DFT results

Calculations on Fe3Pt [I4/mmm] with DFT-r2SCAN yield an interband ε2 (3 eV) of 13 and an interband ε2 (5 eV) of 6.2.
With DFT-r2SCAN, we obtain for In3CeNa4S8 [R-3m] a mean Bader charge (Na) of 0.86 e, a mean Bader charge (Ce) of 1.89 e, a mean Bader charge (In) of 1.44 e and a mean Bader charge (S) of -1.21 e.
Calculations on ZnAg2MgSr2 [Ibam] with DFT-r2SCAN yield an interband ε2 (0.5 eV) of 70, an interband ε2 (0.75 eV) of 33, an interband ε2 (1 eV) of 30, an interband ε2 (1.25 eV) of 19, an interband ε2 (1.5 eV) of 18 and an interband ε2 (2 eV) of 12.
With DFT-HSE06, we obtain for Al3DySrO7 [Cmm2] (remark: 4f levels left out) a calculated least direct gap of 6.13 eV.
Calculations on Pd6Ba2SiAs [R-3m] with DFT-r2SCAN yield a shear modulus of 24.9 GPa, a Young's modulus of 68.5 GPa, a Poisson ratio of 0.38, a density of 7.91 g/cm³, a hydrostatic bulk modulus of 93.9 GPa and a universal anisotropy index of 1.3.
With DFT-r2SCAN, we obtain for Al2Ni9Fe [P4/mmm] a magnetic moment of 0.6 μB per atom.
Calculations on GaRbP4O12 [C2/m] with DFT-r2SCAN yield an electron effective mass of 0.60 electron masses.
Calculations on SrGa2O7B2 [R32] with DFT-r2SCAN yield a volume of 15 Å³ per atom. Experiment gives SrGa2O7B2 (Cmcm) a volume of 11.67 Å³/atom (diffraction).
With DFT-r2SCAN, we obtain for Sc4MgAgIn2 [R-3m] a calculated band gap of 0.0 eV.
With DFT-r2SCAN, we obtain for Lu(SeO3)Cl [Pnma] a mean Bader charge (Lu) of 2.27 e, a mean Bader charge (Se) of 2.14 e, a mean Bader charge (Cl) of -0.77 e and a mean Bader charge (O) of -1.22 e.
With r2SCAN+U, we obtain for UCs2I4Br2 [P-1] a band centre from the valence band top (filled shells, I 5p) of -1.23 eV, an electrons per atom (filled shells, Br 4p) of 5.3 and a band centre from the valence band top (filled shells, Br 4p) of -2.01 eV.
Calculations on La3SbO7 [Cmcm] with DFT-r2SCAN yield a hole mass (along a) of 1.1 m_e, a hole mass (along c) of 5.2 m_e and a hole mass (along b) of 5.2 m_e.